DFT results

HSE06 run on Li2N2Ti (space group P42/nnm, #134) finished: net magnetic moment μ = 0.00 μ_B/atom
r²SCAN run on Co18In (space group R-3) finished: mass density = 9.09 g/cc, cohesion energy = 4.54 eV atom⁻¹, N(EF) = 0.64 per eV per atom
HSE06 run on disodium selenide (space group P-62m, #189) finished: theoretical Eg (direct) = 2.42 eV
HSE06 run on dicesium sodium yttrium hexachloride (space group Fm-3m, #225) finished: ΔEf = -2.31 eV atom⁻¹; vs measured: formation enthalpy = -2400 kJ/mol, or -2.5 eV/atom (ideal cryolite (elpasolite), cubic, single crystal, 298 K, solution calorimetry with thermochemical cycle)
PBE run on LiRh (space group Pm-3m, #221) finished: cell volume per atom = 12.4 A^3/atom
r2SCAN+rVV10 run on FeS2Tl (space group C2/m, #12) finished: mass density = 5.75 g/cc, formation energy ΔEcp relative to the most competing phases = -31 meV atom⁻¹, cohesion energy = 3.92 eV atom⁻¹; vs measured: FeS2Tl (raguinite): density = 6.4 g/cm³ (measured specific gravity)
HSE06 run on zinc blende argentous fluoride finished: theoretical VBM–CBM gap = 1.89 eV; vs measured: AgF (Fm-3m): band gap = 2.8 eV (4.8 K)
a learned potential (on structures that it relaxed and DFT didn't) run on C3Ti2W (space group P63/mmc, #194), ion: Cu, by: interstitial, directions: 1 finished: MLIP-predicted Em(Cu_i) = 1.79 eV
r2SCAN+rVV10 run on HgLi2Sc2Te5 (space group R3m, #160) finished: mass density = 5.29 g/cc, cohesion energy = 3.57 eV atom⁻¹
r2SCAN+U fit to orders run on ilmenite-type CoMnO3, transition: Curie finished: Curie temperature TC in the mean-field approximation (energy-mapping method) = 277 K, Curie–Weiss temperature ΘCW from exchange parameters fitted to magnetic orderings = -159 K, spin-wave bandwidth from exchange constants fitted to magnetic orderings = 57 meV
r2SCAN+U run on AlCoLaO6Y (space group Pc, #7) finished: mass density = 6.40 g/cc, formation energy ΔEcp relative to the most competing phases = 33 meV atom⁻¹
r²SCAN run on Hf2MnIr (space group P4/mmm) finished: cell volume per atom = 16.5 A^3/atom
r2SCANh run on AsCaSr (space group I4/mmm, #139) finished: theoretical Eg (direct) = 0.69 eV, mass density = 3.74 g/cc
r2SCAN fit to orders run on Li2RuO4 (space group Pc), transition: Néel finished: molecular-field Néel point (fit to ordered spin states) = 25 K, Curie–Weiss temperature ΘCW from exchange parameters fitted to magnetic orderings = -12 K, spin-wave bandwidth from exchange constants fitted to magnetic orderings = 9 meV, spin-wave velocity (total-energy mapping) = 3.1 km/s
r2SCAN+U run on FeB2O3F2 (space group P2/c) (remark: the magnetic order is undecided) finished: net magnetic moment μ = 0.50 μ_B/atom
r2SCAN+rVV10 run on Ag3BrTe (space group R32, #155) finished: cell volume per atom = 26.9 A^3/atom